Computed values

| Compound | Symmetry | System | Functional | Remark | Result | observed |
|---|---|---|---|---|---|---|
| tetragonal In₂S₃ | I4₁/amd, no. 141 | - | r2SCAN | - | lattice constant a 7.678 Å; lattice constant c 32.64 Å | a = 10.72 Å (β) |
| cubic SnZnCoRh | F-43m, no. 216 | Mn dopant on a Co site (Mn_Co), 12.5% Mn | PBEsol | doubtful | lattice constant a 6.087 Å; mean distance from the doped site to its 8 nearest neighbours 2.683 Å; change in volume per atom 1.103 % | - |
| InGa4P2Sb3 | Cm | S substituting for Sb (next to 2 Ga and 2 In), 1 in 9 | r2SCAN | - | lattice constant a 7.178 Å; lattice constant b 21.21 Å; lattice constant c 4.166 Å; mean distance from the doped site to its 4 nearest neighbours 2.575 Å; change in volume per atom -1.417 % | - |
| rhombohedral Ge₇Si₅C₂ | R3m, no. 160 | Sn dopant on a Ge site (Sn_Ge) (site 7 of 7), 1 in 21 | r2SCAN | - | lattice constant a 3.756 Å; lattice constant c 65.00 Å; mean distance from the doped site to its nearest neighbour 2.205 Å; change in volume per atom 1.378 % | - |
| TiPd2Zn3 | P4mm | Al substituting for Zn (next to 5 Pd, 1 Ti and 8 Zn), 1 in 12 | PBEsol | - | lattice constant a 3.174 Å; lattice constant c 8.516 Å; mean distance from the doped site to its 14 nearest neighbours 2.831 Å; change in volume per atom 0.385 % | - |
| tetragonal Cr₂MoNbC₂ | P4mm, no. 99 | - | r2SCAN | - | lattice constant a 3.075 Å; lattice constant c 7.109 Å; density 7.826 g/cm³; mean distance to the nearest neighbour 2.027 Å; shortest distance between two atoms 1.930 Å | - |
| Ag5Al3 | Cm | - | r2SCAN | - | lattice constant a 5.735 Å; lattice constant b 5.735 Å; lattice constant c 8.549 Å | - |
| karrooite (Ti₂MgO₅) | - | P dopant on an O site (P_O) (next to 1 Mg and 3 Ti), 1 in 30 | HSE06 | - | lattice constant a 3.777 Å; lattice constant b 9.822 Å; lattice constant c 10.04 Å; mean distance from the doped site to its 4 nearest neighbours 2.431 Å; change in volume per atom 3.272 % | - |
| cubic PuSb | Fm-3m, no. 225 | - | PBEsol | - | lattice constant a 6.156 Å; density 10.42 g/cm³; mean distance to the nearest neighbour 3.078 Å; mean distance from Sb to its 6 nearest neighbours 3.078 Å | a = 6.24 Å (300 K), density = 9.86 g/cm³ (fcc) |
| monoclinic Zn₃HgS₃Se | Cm, no. 8 | - | PBEsol | - | lattice constant a 6.745 Å; lattice constant b 3.895 Å; lattice constant c 13.22 Å; density 5.551 g/cm³; mean distance to the nearest neighbour 2.365 Å; mean distance from Se to its 4 nearest neighbours 2.558 Å | - |
| hexagonal Sr₂H₃NO₆ | P-62m, no. 189 | Si dopant on a N site (Si_N), 16.7% Si | r2SCAN | - | lattice constant a 6.606 Å; lattice constant c 3.589 Å; mean distance from the doped site to its 3 nearest neighbours 1.558 Å; change in volume per atom 1.230 % | - |
| Zr3AlC2 MAX phase | P63/mmc | Hg substituting for Al, 1 in 6 | r2SCAN | - | lattice constant a 3.340 Å; lattice constant c 19.98 Å; mean distance from the doped site to its 12 nearest neighbours 3.218 Å; change in volume per atom 0.526 % | - |
| trigonal Al₅GaAs₅Sb | P3m1, no. 156 | Se dopant on a Sb site (Se_Sb), 1 in 4 | r2SCAN | - | lattice constant a 4.061 Å; lattice constant c 19.91 Å; mean distance from the doped site to its 4 nearest neighbours 2.575 Å; change in volume per atom -0.769 % | - |
| orthorhombic Ga₃Cu₂Sc₃ | Cmcm, no. 63 | Lu dopant on a Sc site (Lu_Sc) (next to 4 Cu, 7 Ga and 4 Sc), 1 in 18 | r2SCAN | - | lattice constant a 4.123 Å; lattice constant b 9.888 Å; lattice constant c 13.63 Å; mean distance from the doped site to its 15 nearest neighbours 3.120 Å; change in volume per atom 0.462 % | - |
| Y8Si3PTe4 | R-3m | - | r2SCAN | - | lattice constant a 8.422 Å; lattice constant c 21.22 Å | - |
| monoclinic TaZr₂Se₅Te | Cm, no. 8 | - | r²SCAN+D3(BJ) | - | lattice constant a 19.29 Å; lattice constant b 3.698 Å; lattice constant c 6.370 Å; density 6.476 g/cm³; mean distance to the nearest neighbour 2.656 Å; β of the conventional cell 90.04 ° | - |
| orthorhombic CaAs₂ | Pnma, no. 62 | - | r2SCAN | - | lattice constant a 6.955 Å; lattice constant b 3.776 Å; lattice constant c 10.58 Å; density 4.542 g/cm³; mean distance to the nearest neighbour 2.698 Å; shortest distance between two atoms 2.507 Å | - |
| tetragonal Al₂Au₂Y | I4/mmm, no. 139 | - | r2SCAN | - | lattice constant a 4.120 Å; lattice constant c 11.57 Å | - |
| monoclinic PaCs₂F₇ | C2/c, no. 15 | - | r2SCAN | - | lattice constant a 14.45 Å; lattice constant b 7.305 Å; lattice constant c 8.302 Å; density 5.668 g/cm³; mean distance to the nearest neighbour 2.352 Å; β of the conventional cell 122.6 ° | a = 14.937, b = 7.27, c = 8.266 Å (X-ray diffraction, on the paper's own axes) |
| Ti2InN | P63/mmc | Ga substituting for In, 1 in 8 | r2SCAN | - | lattice constant a 3.060 Å; lattice constant c 13.94 Å; mean distance from the doped site to its 12 nearest neighbours 2.988 Å; change in volume per atom -1.198 % | - |
| orthorhombic PtCa₂Sr | Pnma, no. 62 | - | r2SCAN | - | lattice constant a 7.952 Å; lattice constant b 9.772 Å; lattice constant c 6.655 Å | - |
| trigonal GaBaP₂O₈ | P-3, no. 147 | - | r2SCAN | - | lattice constant a 4.961 Å; lattice constant c 7.456 Å | - |
| V2Mo2Ge3Si5 | Amm2 | Ti substituting for V (next to 3 Ge and 7 Si), 1 in 6 | r2SCAN | - | lattice constant a 9.122 Å; lattice constant b 4.560 Å; lattice constant c 7.944 Å; mean distance from the doped site to its 10 nearest neighbours 2.655 Å; change in volume per atom 0.847 % | - |
| NaAuO2 | Cmcm | Mg substituting for Au, 1 in 8 | r2SCAN | - | lattice constant a 3.494 Å; lattice constant b 11.30 Å; lattice constant c 5.853 Å; mean distance from the doped site to its 4 nearest neighbours 1.991 Å; change in volume per atom -1.535 % | - |
| tetragonal GaFe₂Si | P4/mmm, no. 123 | As dopant on a Si site (As_Si), 1 in 8 | r2SCAN | - | lattice constant a 2.779 Å; lattice constant c 5.676 Å; mean distance from the doped site to its 8 nearest neighbours 2.366 Å; change in volume per atom 0.801 % | - |
| triclinic Sn₂VBaF₈ | P-1, no. 2 | - | r2SCAN | - | lattice constant a 4.908 Å; lattice constant b 5.522 Å; lattice constant c 7.268 Å; density 4.907 g/cm³; mean distance to the nearest neighbour 2.143 Å; shortest distance between two atoms 2.071 Å | - |
| beta-BiI | C2/m, no. 12 | Cl dopant on an I site (Cl_I) (site 2 of 2), 1 in 12 | r²SCAN+D3(BJ) | - | lattice constant a 14.91 Å; lattice constant b 4.352 Å; lattice constant c 10.62 Å; mean distance from the doped site to its 2 nearest neighbours 2.807 Å; change in volume per atom -1.318 % | - |
| tetragonal Al₂BeSiN₄ | I-42m, no. 121 | - | r2SCAN | - | lattice constant a 4.220 Å; lattice constant c 8.446 Å | - |
| triclinic Pt₅S₂Se₆Te₂ | P1, no. 1 | Sb dopant on a Te site (Sb_Te) (site 1 of 2), 1 in 4 | r²SCAN+D3(BJ) | - | lattice constant a 3.757 Å; lattice constant b 5.135 Å; lattice constant c 16.42 Å; mean distance from the doped site to its 3 nearest neighbours 2.649 Å; change in volume per atom -1.509 % | - |
| ZrI2Cl | Amm2 | - | r²SCAN+D3(BJ) | - | lattice constant a 6.424 Å; lattice constant b 12.33 Å; lattice constant c 7.319 Å | - |
| cubic NiAuSb | F-43m, no. 216 | Pt dopant on an Au site (Pt_Au), 1 in 8 | r2SCAN | - | lattice constant a 6.016 Å; mean distance from the doped site to its 4 nearest neighbours 2.613 Å; change in volume per atom -0.829 % | - |
| tetragonal MoLa₂O₆ | I4₁/acd, no. 142 | W dopant on a Mo site (W_Mo), 1 in 4 | r2SCAN | - | lattice constant a 5.798 Å; lattice constant c 32.16 Å; mean distance from the doped site to its 4 nearest neighbours 1.791 Å; change in volume per atom 0.047 % | - |